| Compound | Space group | System | Method | Remark | WF [eV] | observed |
|---|---|---|---|---|---|---|
| TiCrN2 | P4/mmm | (110) surface, 6.2 Å film | PBEsol | - | 3.50 | - |
| tetragonal ScAuGe (100) | P4/nmm | t_film = 7.1 Å | PBEsol | - | 3.77 | - |
| W2MoCrN4 | Cm | (010) surface, 5.7 Å film | r²SCAN | doubtful | 4.52 | - |
| 4H-niobium diselenide | - | two-dimensional (2D) nanosheet, 5 layers thick | PBE+D3(BJ) | - | 5.59 | NbSe2 (P63/mmc): work function = 5.9 eV |
| orthorhombic ZrHf₃O₈ (100) | Cmmm | t_film = 3.4 Å | r²SCAN | - | 5.90 | - |
| hcp metallic rhodium (0001) | P6₃/mmc | t_film = 15.2 Å | rSCAN | - | 5.31 | Rh (fcc, Fm-3m): work function = 4.68 eV (thermal work function) |
| hcp Ag | P63/mmc | (0001) surface, 7.1 Å film | PBEsol | - | 4.62 | Ag (Fm-3m): work function = 4.3 eV (bulk) |
| B2 IrAl | Pm-3m | (110) surface, 14.8 Å film | LDA | - | 5.26 | - |
| Ag2CuSn | P21/m | (010) surface, 9.3 Å film | PBEsol+D3(BJ) | - | 4.59 | - |
| rock-salt YSe | Fm-3m | (001) surface, 14.2 Å film | optB86b-vdW | - | 2.93 | - |
| monoclinic PtPdSi₂ (010) | P2₁/m | t_film = 5.4 Å | PBE | - | 4.68 | - |
| TaWGeSi3 | Amm2 | (010) surface, 9.2 Å film | optB86b-vdW | - | 4.49 | - |
| orthorhombic NiFe (001) | Cccm | t_film = 3.7 Å | RPBE | - | 3.47 | - |
| orthorhombic TaWS₄ | Pmma | two-dimensional (2D) nanosheet, number of layers: 1 | PBE+D3(BJ) | - | 5.77 | - |
| NbMo | Cmmm | (100) surface, 12.9 Å film | PBEsol | - | 3.82 | - |
| monoclinic TiMoGeSi₃ (100) | C2 | t_film = 8.3 Å | PBEsol | - | 4.44 | - |
| orthorhombic CoFe (010) | Cmmm | t_film = 6.1 Å | PBE | - | 4.85 | - |
| PtRu2GaAl2 | Cmmm | (100) surface, 10.6 Å film | PBEsol | - | 4.91 | - |
| zirconium (Zr) | - | (112̄0) thin film, about 8 Å thick, with hafnium in place of the outermost zirconium | LDA | doubtful | 3.41 | - |
| orthorhombic manganese phosphide (MnP) | Pnma | (100) facet, t_film = 10.3 Å | RPBE | - | 4.69 | - |
| lanthanum antimonide (LaSb) | - | (001) thin film, about 13 Å thick, with scandium in place of the outermost lanthanum | PBE | - | 4.52 | - |
| tetragonal Ta₄WC₅ (100) | I4/m | t_film = 7.1 Å | PBE | - | 3.83 | - |
| Y₂Al₃As₂ | - | (001) thin film, thickness: approx. 14 Å, indexing: ordered cell, substitution: P for outermost As | PBEsol | - | 3.54 | - |
| ε-FeSi-type nickel monosilicide (110) | - | t_film = 9.6 Å | PBE | - | 4.73 | NiSi (Pnma): work function = 4.84 eV |
| cubic PtInGa (110) | F4̄3m | t_film = 6.6 Å | WC | - | 4.48 | - |
| β-tin-type InSb | I-4m2 | (100) surface, 14.9 Å film | revPBE | - | 4.21 | InSb (F-43m): work function = 4.77 eV (300 K, photoelectric emission) |
| hexagonal CoAg₂Sn₂ (112̄0) | P6̄m2 | t_film = 6.6 Å | PBEsol | - | 4.51 | - |
| titanium monosilicide (TiSi) | - | (100) thin film, about 11 Å thick, with zirconium in place of the outermost titanium | PBE | - | 3.59 | - |
| Bi₂Sb₂SeTe₅ | - | Sn at the Sb position (SnSb) in a sheet, substituted fraction x = 1/4 | LDA | - | 5.17 | - |
| cubic indium (In) | Im3̄m | (110) facet, t_film = 10.5 Å | r²SCAN | - | 3.85 | In (tetragonal, In type, I4/mmm): work function = 4.08 eV |
| L10 NiCu | P4/mmm | (110) surface, 7.0 Å film | PBEsol | - | 4.96 | - |
| rhombohedral RuIrSi₄ (112̄0) | R3̄m | t_film = 5.7 Å | PBEsol | - | 4.84 | - |